DFT results

In4CdSb4Se (R3m) by Boltzmann equation in r2SCAN → relative coherence contribution to the lattice thermal conductivity at room temperature (BTE, r2SCAN) 1.57 %, mean fractional phonon linewidth at room temperature from r²SCAN Boltzmann transport calculations 1.66 %
FeTaGe (Pnma) by r2SCAN → mean atomic volume 15 Å³/atom
orthorhombic SiS2, temperature: 300 by HSE06+D3 → HSE06 κ_ph(300 K) along the crystallographic c axis from the Peierls–Boltzmann equation 37.93 W m-1 K-1
AlCuBr4 (P-42c) by DD-r2SCANH with spin-orbit coupling → lowest direct band-to-band transition energy minus band gap in DD-r2SCANH 0.09 eV
HgAs2 (P-3m1) by r2SCAN → electron-phonon coupling strength calculated with r2SCAN for 0.1 added electrons per atom 1.11, α²F-weighted log-average phonon energy from r2SCAN with 0.1 excess electrons per atom 4.6 meV, superconducting T_c from an anisotropic r2SCAN calculation with 0.1 extra electrons/atom 4.1 K, superconducting critical temperature T_c with 0.1 added electrons per atom in r2SCAN 4.0 K
Hg2Ge2AsP3 (C2) by HSE06+D3 → mean atomic volume 22 Å³/atom
MgNb2O6 (Pnma) by HSE06 → calculated E_gap 4.6 eV [experiment: MgNb2O6 (Pbcn): optical gap 4.2 eV (single crystal, 15 K, optical absorption edge)]
SnGa6Te10 (C2) by r2SCAN+rVV10 → heat of formation -0.4 eV/atom
Sr2SCl2 (R-3m) by r2SCAN+rVV10 → maximum directional lattice thermal conductivity at room temperature from the Boltzmann transport equation with r2SCAN 4.71 W m-1 K-1
Sc5Se6 (C2/m) by r2SCAN → mean atomic volume 22 Å³/atom
Zn2GeS4 (I-42m) by Boltzmann equation in r2SCAN+rVV10 → relative coherence contribution to the lattice thermal conductivity at room temperature (BTE, r2SCAN) 0.63 %, lattice thermal conductivity anisotropy ratio κ_max/κ_min at room temperature (BTE, r2SCAN) 1.67, r2SCAN BTE phonon thermal conductivity κ_ph in the direction of poorest heat conduction at room temperature 10.05 W m-1 K-1, mean fractional phonon linewidth at room temperature from r²SCAN Boltzmann transport calculations 1.23 %, average lattice thermal conductivity at room temperature (r2SCAN+rVV10) 12.29 W m-1 K-1
ScRbTe2 (R-3m) by HSE06 → calculated E_gap 1.6 eV
Ni3GeS4 (C2) by r2SCAN → density 4.58 g/cm³, formation energy with respect to competing phases 54 meV/atom, energy of cohesion 4.11 eV/atom
TaLi7O6 (R3) by r2SCAN → density 4.22 g/cm³, formation energy with respect to competing phases 35 meV/atom, energy of cohesion 4.95 eV/atom
Sm2RhCu (P21/m) by r2SCAN → density 8.71 g/cm³, formation energy with respect to competing phases -15 meV/atom, total DOS at the Fermi energy 0.68 per eV per atom
CoHf2 (I4/mcm), (321) facet by r2SCAN → E_surf 2.2 J m⁻²
HgAg2GeO4 (Fmm2) by r2SCAN → heat of formation -0.8 eV/atom
AlLa4LiO8 (Cmmm), (131) facet by r2SCAN → ionisation energy 5.8 eV
PtPa2 (Fmmm), (113) facet by r2SCAN → E_surf 1.6 J m⁻²
In3ZnNa2 (Cm), (20-1) facet by r2SCAN → E_surf 0.4 J m⁻²
MoSr5N5 (C2/m) by r2SCAN+rVV10 → mean atomic volume 22 Å³/atom
Th2Se5 (Pbcn) by Boltzmann equation in r2SCAN+rVV10 → relative coherence contribution to the lattice thermal conductivity at room temperature (BTE, r2SCAN) 17.39 %, lattice thermal conductivity anisotropy ratio κ_max/κ_min at room temperature (BTE, r2SCAN) 1.27, r2SCAN BTE phonon thermal conductivity κ_ph in the direction of poorest heat conduction at room temperature 1.35 W m-1 K-1, mean fractional phonon linewidth at room temperature from r²SCAN Boltzmann transport calculations 2.17 %, Tr(κ_L)/3 at room temperature from DFT (r2SCAN) and the Boltzmann transport equation 1.57 W m-1 K-1
InAsSe (Pnma) by r2SCAN+rVV10 → G 18 GPa, Young modulus 45 GPa
Zn2Ti4O (C2/m) by PBEsol → incompressibility 145 GPa
double perovskite ReBa2LiO6 by r2SCAN+rVV10 → magnetic moment 0.0 μB per atom
rock-salt ScP by r2SCAN → product λ⟨ω²⟩ of EPC constant and mean square phonon frequency in r2SCAN, with any SOC correction 131 meV², logarithmic average phonon frequency ω_log in r2SCAN, including any spin-orbit correction 31.8 meV
Cs5Te3 (I4/m) by HSEsol → heat of formation -1.1 eV/atom
Ga4HgP4Se (R3m) by r2SCAN+rVV10 → incompressibility 82 GPa
chalcopyrite SnBeP2 by r2SCAN → maximum directional lattice thermal conductivity at room temperature from the Boltzmann transport equation with r2SCAN 36.96 W m-1 K-1
GaHf2 (I4/mcm) by the bands' velocities (r2SCAN, with PBEsol's spin-orbit correction) → plasma frequency (r2SCAN, with any SOC correction) 4.09 eV
Mn2MgAs2 (P-3m1), (10-10) facet by r2SCAN → E_surf 1.1 J m⁻²
Sr2CaAlO4F (Fmmm) by r2SCAN → G 68 GPa, Young modulus 167 GPa